First-principles data

## TiTaSi (titanium tantalum silicide) (space group I4/mmm)
PET-OMAD-S (machine-learned potential) results
Hill shear modulus: 47.50 GPa
VRH Young's modulus: 129.2 GPa
second-order elastic constant C$_{11}$: 181.8 GPa
second-order elastic constant C$_{12}$: 171.8 GPa
second-order elastic constant C$_{13}$: 92.09 GPa
second-order elastic constant C$_{33}$: 317.4 GPa

## Cs2HfClBr5 (space group I4mm)
PET-MAD-S 1.6 (machine-learned potential) results
Hill shear modulus: 6.17 GPa
VRH Young's modulus: 15.71 GPa
second-order elastic constant C$_{11}$: 21.49 GPa
second-order elastic constant C$_{12}$: 4.90 GPa
second-order elastic constant C$_{13}$: 8.22 GPa
second-order elastic constant C$_{33}$: 18.32 GPa

## Zn$_3$MgSe$_3$Te (space group Amm2)
PET-OMat-S (machine-learned potential) results
Hill shear modulus: 22.20 GPa
VRH Young's modulus: 57.85 GPa
Poisson's ratio (Voigt–Reuss–Hill average): 0.303
v$_L$ (polycrystal): 4.094 km s⁻¹
polycrystalline transverse sound velocity: 2.177 km s⁻¹
Debye temperature from elastic wave velocities: 244.7 K

## CO$_2$ (space group Cmce)
BEEF-vdW results
Hill shear modulus: 4.09 GPa
VRH Young's modulus: 10.75 GPa
Poisson's ratio (Voigt–Reuss–Hill average): 0.313
expt.: CO2 (Pa-3): Poisson's ratio 0.26 (80 K); CO2 (solid, Pa-3): Young's modulus 13.12 GPa (80 K)

## CsRb$_2$TcO$_4$ (cesium rubidium technetium oxide) (space group I-4)
PET-OMat-S (machine-learned potential) results
Hill shear modulus: 8.00 GPa
VRH Young's modulus: 21.84 GPa
second-order elastic constant C$_{11}$: 55.69 GPa
second-order elastic constant C$_{12}$: 19.90 GPa
second-order elastic constant C$_{13}$: 20.90 GPa
second-order elastic constant C$_{33}$: 25.83 GPa

## Ga$_3$CuNiPdY$_3$ (space group P-6)
SevenNet-0 (machine-learned potential) results
remark: doubtful: it relaxed to a cell whose proportions differ from the given one's by over 8%
Hill shear modulus: 15.72 GPa
VRH Young's modulus: 44.58 GPa
second-order elastic constant C$_{11}$: 111.6 GPa
second-order elastic constant C$_{12}$: 78.14 GPa
second-order elastic constant C$_{13}$: 84.69 GPa
second-order elastic constant C$_{33}$: 95.50 GPa

## CsGeBiBr$_6$ (space group P312)
r2SCAN results
Hill shear modulus: 3.61 GPa
VRH Young's modulus: 9.80 GPa
second-order elastic constant C$_{11}$: 20.57 GPa
second-order elastic constant C$_{12}$: 12.43 GPa
second-order elastic constant C$_{13}$: 8.99 GPa

## LiScHf$_2$O$_6$ (lithium scandium hafnium oxide) (space group R3)
SevenNet-0+D3(BJ) (machine-learned potential) results
Hill shear modulus: 73.10 GPa
VRH Young's modulus: 186.1 GPa
second-order elastic constant C$_{11}$: 236.2 GPa
second-order elastic constant C$_{12}$: 96.27 GPa
second-order elastic constant C$_{13}$: 88.34 GPa
second-order elastic constant C$_{33}$: 211.2 GPa

## YZn2Al (space group Cmcm)
PET-OMAD-S (machine-learned potential) results
Hill shear modulus: 45.30 GPa
VRH Young's modulus: 113.5 GPa
Poisson's ratio (Voigt–Reuss–Hill average): 0.253
v$_L$ (polycrystal): 4.915 km s⁻¹
polycrystalline transverse sound velocity: 2.826 km s⁻¹
Debye temperature from elastic wave velocities: 356.2 K

## BAl$_4$As$_4$Sb (space group I-4m2)
PBEsol results
Hill shear modulus: 40.23 GPa
VRH Young's modulus: 102.2 GPa
second-order elastic constant C$_{11}$: 132.5 GPa
second-order elastic constant C$_{12}$: 30.43 GPa
second-order elastic constant C$_{13}$: 54.71 GPa

## RhSi$_2$ (rhodium silicide) (space group Fm-3m), lattice fixed to that of RhGe$_2$
PET-MAD-S 1.6 (machine-learned potential) results
Hill shear modulus: 19.34 GPa
VRH Young's modulus: 54.68 GPa
second-order elastic constant C$_{11}$: 117.0 GPa
second-order elastic constant C$_{12}$: 99.83 GPa
second-order elastic constant C$_{44}$: 33.01 GPa
Poisson's ratio (Voigt–Reuss–Hill average): 0.414

## SrTiF$_6$ (strontium titanium fluoride) (space group R-3m)
PBEsol results
Hill shear modulus: 15.57 GPa
VRH Young's modulus: 43.14 GPa
second-order elastic constant C$_{11}$: 85.90 GPa
second-order elastic constant C$_{12}$: 64.66 GPa
second-order elastic constant C$_{13}$: 36.29 GPa